First-principles data

[DFT (PBEsol)] Fe2B (I4/mcm), at 4.5 GPa: volume = 8 Å³/atom [lab value: Fe2B (I4/mcm) at ambient pressure: volume = 9.24 Å³/atom (diffraction)]
[DFT (PBEsol)] Pd3Sn (Fm-3m): volume = 16 Å³/atom [lab value: Pd3Sn (Pm-3m): volume = 15.71 Å³/atom (diffraction)]
[r2SCAN+D3(BJ)] 2H-SnS2 (P-3m1): volume = 23 Å³/atom
[r2SCAN meta-GGA] TaV8Mo (C2/m): volume = 14 Å³/atom
[HSE06 hybrid DFT] Ni12AlSi3 (P4/mmm), +1.5% [001] uniaxial strain: volume = 11 Å³/atom
[r2SCAN meta-GGA] Ti3WCu2 (P4/mmm): volume = 15 Å³/atom
[PET-OMAD-S (machine-learned potential)] ScInGaAlAs4 (Pm): volume = 25 Å³/atom
[r2SCAN+D3(BJ)] C18H12N4 (P-1), at 0.5 GPa: volume = 10 Å³/atom [lab value: C18H12N4 (P-1) at ambient pressure: volume = 11.19 Å³/atom (295 K, diffraction)]
[MS-B86bl] Pb3CdS4 (P4/mmm): volume = 26 Å³/atom
[r2SCAN meta-GGA] ordered In0.5Al0.5S (Cm): volume = 25 Å³/atom
[DFT (PBEsol)] Fe3Pd3Mn2 (Pmmm), biaxially strained by -1.6% in the (001) plane (remark: not the ground state): volume = 13 Å³/atom
[MACE-MPA-0 (machine-learned potential)] Ru2CoNiAl4 (P4mm): volume = 13 Å³/atom
[r2SCAN meta-GGA] NaLi2MoF6 (R-3): volume = 12 Å³/atom
[r2SCAN meta-GGA] Sr3MgFe2O9 (P3m1): volume = 11 Å³/atom
[DFT (PBEsol)] Ti6RuRh (I4/mmm): volume = 15 Å³/atom
[DFT (PBEsol)] WAlO4 (C2/m), biaxially strained by +2% in the (100) plane: volume = 10 Å³/atom [lab value: unstrained WAlO4 (C2/m): volume = 9.78 Å³/atom (diffraction)]